Calculated properties

compound; space group; case; functional; result; lab value
orthorhombic GeS; Pnma; sheet, 3 layers; r2SCAN+rVV10; conduction band minimum below the vacuum level 3.55 eV; GeS (Pnma): electron affinity = 4.11 eV (photoemission ionisation energy minus band gap)
AlSc2N3; C2/m; -; PET-OMat-S (machine-learned potential); "Voigt–Reuss–Hill shear modulus 148.3 GPa; Young's modulus (Voigt–Reuss–Hill average) 358.7 GPa; Γ-point frequency of the computational cell's topmost phonon branch 723.6 cm⁻¹; Poisson's ratio (Voigt–Reuss–Hill average) 0.210; polycrystalline longitudinal sound velocity 9.874 km s⁻¹; aggregate shear-wave velocity V_S 5.985 km s⁻¹"; -
α-PbO2-type GeO2; Pbcn; (100) surface, 8.8 Å film; HSE06@PBE; computed electronic band gap 3.27 eV; bulk GeO2 (rutile, P42/mnm): band gap = 4.68 eV
HfZrTiSiO8; P2; -; DFT (PBEsol); "Voigt–Reuss–Hill shear modulus 62.82 GPa; Young's modulus (Voigt–Reuss–Hill average) 170.3 GPa; Γ-point frequency of the computational cell's topmost phonon branch 852.0 cm⁻¹; Poisson's ratio (Voigt–Reuss–Hill average) 0.356; polycrystalline longitudinal sound velocity 7.129 km s⁻¹; aggregate shear-wave velocity V_S 3.375 km s⁻¹"; -